Computed values

We ran vdW-DF-cx on the (11-20) surface of CuInO2 (R3m) (7.0 Å film) and found that its ionization potential (IP) is 4.63 eV. When the (10$\bar{1}$0) surface of 4H-SiC (8.0 Å film, hydrogen-capped) is calculated with HSE06@PBE, the ionization potential (IP) is 5.64 eV. When an isolated sheet of In$_2$SeS (R3m) (1 layer) is calculated with BLYP+D3(BJ) (remark: doubtful), the ionization potential (IP) is 6.04 eV. We ran DFT (LDA) on a slab model of the (001) surface of HfO$_2$ (about 8 Å thick, with Ta for the outermost Hf) and found that its ionization potential (IP) is 3.61 eV. We ran r²SCAN+D3(BJ) on an isolated sheet of In$_2$TeS and found that its ionization potential (IP) is 5.98 eV. We ran PW91 on the (11-20) surface of InBNP (P3m1) (5.1 Å film) and found that its ionization potential (IP) is 4.95 eV. When the (100) surface of LaYV$_2$O$_8$ (I$\bar{4}$m2) (7.3 Å film) is calculated with DFT-PBE, the ionization potential (IP) is 7.15 eV. When an isolated sheet of PbZnO$_2$ (P4mm) (1 layer) is calculated with DFT (LDA) (remark: doubtful), the ionization potential (IP) is 4.39 eV. When the (001) surface of molybdomenite (PbSeO$_3$) (12.8 Å film) is calculated with DFT-PBE, the ionization potential (IP) is 5.86 eV. We ran revPBE+D3(BJ) on the (110) surface of zinc-blende ZnSe (F$\bar{4}$3m) (12.0 Å film) and found that its ionization potential (IP) is 5.56 eV. When it is measured, the ionisation energy is 6.82 eV ((110) face). We ran DFT-PBE on the (110) surface of SrCa$_2$F$_6$ (Immm) (13.0 Å film) and found that its ionization potential (IP) is 7.86 eV. We ran DFT-PBEsol on the (110) surface of chalcopyrite CuGaS$_2$ (3.8 Å film) and found that its ionization potential (IP) is 5.79 eV. When the (100) surface of Ga$_2$Al$_3$P$_2$As$_3$ (Imm2) (6.0 Å film) is calculated with HSE06@PBE, the ionization potential (IP) is 5.79 eV. When an isolated sheet of PtS$_2$ (P$\bar{3}$m1) (3 layers) is calculated with PBE+D3(BJ), the ionization potential (IP) is 5.41 eV. We ran SCAN on a slab model of the (100) surface of CsCNS (about 8 Å thick) and found that its ionization potential (IP) is 5.67 eV. When a sheet of SnO (Pbcm) (1 layer) is calculated with HSE06@PBE, the ionization potential (IP) is 5.70 eV. As measured, SnO (P4/nmm) has an ionisation energy of 4.65 eV (film, p-type, measured in air, photoelectron spectroscopy in air). We ran DFT (r2SCAN) on a slab model of the (11$\bar{2}$0) surface of CdZnS$_2$ (about 8 Å thick (on the ordered crystal's own axes), with Te for the outermost S) and found that its ionization potential (IP) is 6.09 eV. We ran HSE06@PBE on the (11$\bar{2}$0) surface of Li$_2$NbBiO$_6$ (R$\bar{3}$) (7.8 Å film) and found that its ionization potential (IP) is 8.35 eV. When the (100) surface of MgZn$_2$O$_3$ (C2) (4.8 Å film) is calculated with DFT-PBE, the ionization potential (IP) is 5.45 eV. When the (001) surface of scheelite-type PbWO4 (I41/a) (14.9 Å film) is calculated with DFT-PBEsol, the ionization potential (IP) is 7.07 eV. When the (010) surface of beta-NaFeO2-type MgSiN$_2$ (16.2 Å film) is calculated with DFT-PBEsol (remark: doubtful: the k-points may have missed a band edge, or a crossing of bands), the ionization potential (IP) is 5.54 eV. We ran DFT-PBEsol on the (010) surface of Pb$_3$Sn$_2$Se$_2$Te$_3$ (Imm2) (9.4 Å film) and found that its ionization potential (IP) is 4.23 eV. When the (010) surface of Ga3AlP2As2 (Cm) (6.0 Å film) is calculated with PBEsol+D3, the ionization potential (IP) is 5.27 eV. When an isolated sheet of GeSb$_2$Te$_4$ (R3m) (2 layers) is calculated with DFT (r2SCAN) (remark: doubtful), the ionization potential (IP) is 5.19 eV.